## K2BaHgCl6 (#146)
HSE06 results
calculated band gap: 4.3 eV

## Sr3Al2P4 (#58)
HSE06 results
calculated band gap: 1.5 eV

## La2MoO6 (I-42m)
HSE06 results
calculated band gap: 5.0 eV
experimental value: band gap 3.65 eV (powder, absorption edge from reflection spectrum)

## Cs2KLaF6 (#14)
HSE06 results
calculated band gap: 8.4 eV

## C8H22I6N2Sn2 (C2/c)
r2SCAN+rVV10 results
calculated band gap: 2.6 eV

## Rb3SeF (#221)
HSE06 results
calculated band gap: 3.0 eV

## C20H12Cl2N2Pd (#2)
HSE06 results
calculated band gap: 2.7 eV

## HoCuGe (P63/mmc)
HSE06 results
remark: 4f levels left out
calculated band gap: 0.0 eV

## ordered YSe0.5S0.5 (#160)
HSE06 results
calculated band gap: 0.0 eV

## Tl5USe5 (#12)
HSE06 results
calculated band gap: 1.5 eV

## Mg2BiBr (#63)
r2SCAN+rVV10 results
calculated band gap: 1.6 eV

## Sr2CaP4 (#43)
HSE06 results
calculated band gap: 1.5 eV

## Ag2In2TeS3 (#5)
HSE06 results
calculated band gap: 1.3 eV

## C7H5NSSe (#14)
r2SCAN+rVV10 results
calculated band gap: 2.6 eV

## Y2Rh6SiB (#225)
r2SCAN results
calculated band gap: 0.0 eV

## HfNbO4 (#109)
HSE06 results
calculated band gap: 1.5 eV

## Ba2OTe (Cmcm)
HSE06 results
calculated band gap: 2.4 eV
experimental value: Ba2OTe (P4/nmm): optical gap 3.0 eV (approximate value)

## BaCaGe (#62)
r2SCAN results
calculated band gap: 0.5 eV

## Co2MnTe6 (C2/m)
HSE06 results
calculated band gap: 0.0 eV

## Pb3SnTe4 (#123)
HSE06 results
calculated band gap: 0.7 eV

## CsPrTiS4 (#11)
HSE06 results
remark: 4f levels left out
calculated band gap: 3.1 eV

## C6H8ClN3O5 (P-1)
HSE06 results
calculated band gap: 4.2 eV

## Na2Tb2ZrSe6 (#12)
HSE06 results
remark: 4f levels left out
calculated band gap: 2.0 eV

## TaVNi (#38)
r2SCAN results
calculated band gap: 0.0 eV